According to SevenNet-l3i5 (machine-learned potential), K$_{5}$InO$_{2}$S (P4/mmm) (remark: without LO-TO splitting) has a highest zone-center phonon frequency of 435 cm-1.
According to HSE06, SrSnH$_{6}$ (Fm-3m) (remark: without LO-TO splitting) has a highest zone-center phonon frequency of 1841 cm-1.
According to r²SCAN+D3(BJ), CSe$_{2}$ (Cmce) (at 6 GPa) (remark: without LO-TO splitting) has a highest zone-center phonon frequency of 1310 cm-1.
According to PET-OMAD-S (machine-learned potential), HgCd$_{3}$S$_{3}$Se (R3m) (in the HgZn$_{3}$S$_{3}$Se lattice) (remark: without LO-TO splitting) has a highest zone-center phonon frequency of 376 cm-1.
At the PET-OMat-S (machine-learned potential) level, KAgGeCl$_{6}$ (F-43m) (remark: without LO-TO splitting) shows a highest zone-center phonon frequency of 308 cm-1.
According to PBEsol, ZrTiPt (P4/nmm) (remark: without LO-TO splitting) has a highest zone-center phonon frequency of 299 cm-1.
According to PBEsol, RbHS (Cmcm) (remark: without LO-TO splitting) has a highest zone-center phonon frequency of 2535 cm-1.
At the PBEsol level, MgCd$_{2}$S$_{3}$ (Immm) (+4.5% shear, axes [010] and [001]) (remark: without LO-TO splitting) shows a highest zone-center phonon frequency of 257 cm-1.
According to HSE06, CaMgAgLa (F-43m) (remark: without LO-TO splitting) has a highest zone-center phonon frequency of 203 cm-1.
According to HSE06, KFe$_{2}$IO$_{6}$ (R3) (remark: without LO-TO splitting) has a highest zone-center phonon frequency of 749 cm-1.
At the PET-OMAD-S+D3(BJ) (machine-learned potential) level, HgAlSbTe (R3m) (remark: without LO-TO splitting) shows a highest zone-center phonon frequency of 317 cm-1.
According to HSE12+SOC, VIr3 (Pm-3m) (at 6 GPa) (remark: without LO-TO splitting) has a highest zone-center phonon frequency of 206 cm-1.
At the PBEsol level, CaPdTe (P-6m2) (remark: without LO-TO splitting) shows a highest zone-center phonon frequency of 188 cm-1.
According to r2SCAN, MgCd$_{3}$S$_{3}$Te (Pmn2$_{1}$) (in the MgHg$_{3}$S$_{3}$Te lattice) (remark: without LO-TO splitting) has a highest zone-center phonon frequency of 329 cm-1.
At the r2SCAN level, Al2PSb (P3m1) (remark: without LO-TO splitting) shows a highest zone-center phonon frequency of 418 cm-1.
At the HSE06 level, Ba$_{2}$As (I4/mmm) (remark: without LO-TO splitting) shows a highest zone-center phonon frequency of 137 cm-1.
According to PBEsol, Cd3Zn2Se3STe (Cm) (+1% uniaxial strain along [010]) (remark: without LO-TO splitting) has a highest zone-center phonon frequency of 299 cm-1.
Measurements on unstrained WSe2 (P63/mmc) find a highest zone-centre phonon of 310 cm⁻¹ (resonant Raman scattering). According to rVV10, 2H-WSe2 (P63/mmc) (+2.4% shear strain between [11-20] and [1-100]) (remark: without LO-TO splitting) has a highest zone-center phonon frequency of 289 cm-1.
In experiments on SiC (3-layer polytype, F-43m), the highest zone-centre phonon is 795 cm⁻¹ (Raman). According to r2SCAN, SiC (I2$_{1}$2$_{1}$2$_{1}$) (remark: without LO-TO splitting) has a highest zone-center phonon frequency of 838 cm-1.
According to PBEsol, Li$_{3}$Au$_{4}$Zn (P4/mmm) (remark: without LO-TO splitting) has a highest zone-center phonon frequency of 424 cm-1.
According to r2SCAN, LaAlTe$_{2}$ (Pm) (uniaxial ε_[001] = -3.6%, ε$_{⊥}$ = 0) (remark: without LO-TO splitting) has a highest zone-center phonon frequency of 297 cm-1.
At the r2SCAN level, BaCdIn3 (I-4m2) (+1% uniaxial strain along [100]) (remark: without LO-TO splitting) shows a highest zone-center phonon frequency of 156 cm-1.
Measurements on unstrained Mg2Si (Fm-3m) find a highest zone-centre phonon of 266.9 cm⁻¹ (300 K, infrared-active TO mode). According to N12, Mg$_{2}$Si (Fm-3m) (-2% biaxial strain parallel to (111)) (remark: without LO-TO splitting) has a highest zone-center phonon frequency of 335 cm-1.
At the r2SCAN level, La2PdZnAs2O2 (P-4m2) (+0.8% biaxial strain in the (110) plane) (remark: without LO-TO splitting) shows a highest zone-center phonon frequency of 426 cm-1.
According to PET-OMAD-S (machine-learned potential), Ti$_{2}$Ru$_{3}$AgAl$_{2}$ (P4/mmm) (remark: without LO-TO splitting) has a highest zone-center phonon frequency of 399 cm-1.
At the MACE-MPA-0 (machine-learned potential) level, ZrGa2 (P6/mmm) (remark: without LO-TO splitting) shows a highest zone-center phonon frequency of 292 cm-1.
At the r²SCAN+D4 level, Mg2SiTe4 (I-42m) (remark: without LO-TO splitting) shows a highest zone-center phonon frequency of 368 cm-1.
At the r2SCAN level, SrCaBeP2 (Cmc21) (remark: without LO-TO splitting) shows a highest zone-center phonon frequency of 444 cm-1.
At the r2SCAN level, B$_{3}$GaN$_{4}$ (P3m1) (remark: without LO-TO splitting) shows a highest zone-center phonon frequency of 1237 cm-1.
According to LDA+SOC, LiIn$_{2}$AsTe$_{2}$ (I-4m2) (remark: without LO-TO splitting) has a highest zone-center phonon frequency of 355 cm-1.
According to Stillinger-Weber (force field), Cd$_{4}$S$_{3}$Te (Cm) (-1.5% strain applied along the [100] axis) (remark: without LO-TO splitting) has a highest zone-center phonon frequency of 369 cm-1.
According to PET-MAD-S 1.6+D3(BJ) (machine-learned potential), CdBiSbF$_{8}$ (Cm) (remark: without LO-TO splitting) has a highest zone-center phonon frequency of 547 cm-1.